Simulation summary

With r2SCAN, we obtain for the (0001) facet of hexagonal Sc5Ge3 (space group P6_3/mcm, No. 193) (remark: on (0001), next to Sc) a barrier to splitting adsorbed NH3 in r2SCAN of 0.79 eV, an energy of NH3's fragments side by side in r2SCAN of -3.10 eV and a transition-state energy for splitting NH3 in r2SCAN of -0.393 eV.

Calculations on the (10-11) facet of rhombohedral Mo3N2 (space group R-3m, No. 166) with the study of adsorption in HSE06+D4 (starting from r2SCAN's structures) yield an adsorption energy of H by HSE06+D4 of -1.32 eV.

Calculations on the (101) facet of orthorhombic HfVP (space group Pnma, No. 62) with r2SCAN yield a surface energy of 2.37 J/m2.

With r2SCANh, we obtain for orthorhombic Sr24Sb8(BSeO2)(BO3)7 (space group Amm2, No. 38) a computed band gap with spin-orbit coupling of 2.84 eV, a density of 4.33 g/cm³ and an energy above competing phases of 46 meV/atom.

Calculations on tetragonal Ta5Se2 (space group I4/mmm, No. 139) with r2SCAN+D4 yield a density of 13.27 g/cm³, an energy above competing phases of 1 meV/atom and a states at Fermi level of 0.62 per eV per atom.

Calculations on AgZnInSe3 (space group C2221) with HSE06 yield a computed least direct gap of 1.22 eV, a computed band gap with spin-orbit coupling of 1.14 eV, a density of 5.50 g/cm³ and an energy above competing phases of 16 meV/atom.

Calculations on monoclinic Zr3GeMo8O32 (space group C2, No. 5) (no spin) with r2SCANh yield a computed band gap of 3.87 eV.

Calculations on Rb24MgCd7I40 (space group I-4m2) with HSEsol yield a volume of 43.5 Å³/atom.

With r2SCAN, we obtain for β-Rb2CO3 (space group Pnma) a volume of 18.5 Å³/atom. Experiment gives it a volume of 19.13 Å³/atom (diffraction).

Calculations on aragonite CaCO3 (space group Pnma) with HSE06 yield a complexity factor of the electrons in HSE06 of 1, an electron mass in HSE06, in the lightest direction of 0.95 mₑ, an electron mass in HSE06, in the heaviest direction of 1.12 mₑ, a least vertical distance from the electrons' band to the next, near its edge, in HSE06 of 0.65 eV, an assured complexity factor of the electrons in HSE06 of 1 and an assured density-of-states mass of the electrons in HSE06 of 0.99 mₑ.

With HSE06, we obtain for kesterite copper zinc tin selenide (space group I-4, No. 82) a formation energy of -0.53 eV/atom. As measured, it has a formation enthalpy of -391.91 kJ/mol (298 K, calorimetry from elements).

Calculations on a neutral Sc vacancy in Sc4AgZn3 (space group P4/mmm) (Sc-rich) with r2SCAN yield a formation energy of 2.20 eV.